1. NiCo [R-3m]: DFT (PBEsol) average volume per atom 10 A^3/atom
2. Mg$_{7}$Li [Im-3m]: MEAM (force field) average volume per atom 22 A^3/atom
3. PtTiSi [F-43m]: DFT (PBE) average volume per atom 17 A^3/atom
4. SOD-MgO: DFT (PBE) average volume per atom 15 A^3/atom [experiment: MgO (Fm-3m): volume = 9.34 Å³/atom (diffraction)]
5. NiAs-type CrSb: DFT (PBE) average volume per atom 21 A^3/atom [experiment: volume = 19.88 Å³/atom (diffraction)]
6. Pb$_{2}$Mo [P6$_{2}$22]: DFT (PBEsol) average volume per atom 22 A^3/atom
7. L10 PdAg [P4/mmm]: EAM (force field) average volume per atom 16 A^3/atom
8. TaSnSe4 [P2/m]: PBE+D3(BJ) average volume per atom 24 A^3/atom